Crystal & Symmetry & System & Theory & Result & experiment \\
\hline
Mg₂Cd₃ZnTe₆ & C222 & uniaxially strained by +1% along [100] & PBE & hole mass (harmonic mean over directions) 0.265 m_e; energy relative to the unstrained cell 0.245 meV/atom; uniaxial stress, positive in tension 0.254 GPa & - \\
Cd2SSe & C2/m & +0.75% biaxial strain in the (100) plane & WC & density of states within about 0.2 eV of the Fermi level 0.065 states/eV per atom; energy relative to the unstrained cell 0.744 meV/atom; mean in-plane stress, positive in tension 0.821 GPa & - \\
cubic CuRh₂O₄ & - & at 3 GPa & PW91+U & largest spin moment on one atom 0.199 μB & CuRh2O4 (I41/amd): ordered moment = 0.56 μB (for Cu, reduced by quantum fluctuations, at 4 K, by neutron diffraction, on a powder) \\
Rb₂SnBr₄Cl₂ & I4/mmm & - & HSE06 & computed band gap 2.49 eV & - \\
KBiF₆ & P4₂/mcm & at 8 GPa & GLLB-SC & computed smallest direct gap 6.046 eV & - \\
Na₄Au₂SbAs & Amm2 & under biaxial strain of +1.5% in the (100) plane, other dimensions fixed & PBEsol & hole mass (harmonic mean over directions) 0.292 m_e & - \\
CdZnSSe & P3m1 & -2.25% biaxial strain in the (0001) plane, other dimensions held & PBEsol & computed smallest direct gap 0.734 eV & Cd0.5Zn0.5S0.5Se0.5 (wurtzite, P63mc): band gap = 2.45 eV (film, 300 K, optical transmission) \\
LaPbGe & P-6m2 & - & PBEsol & computed band gap 0.00 eV & - \\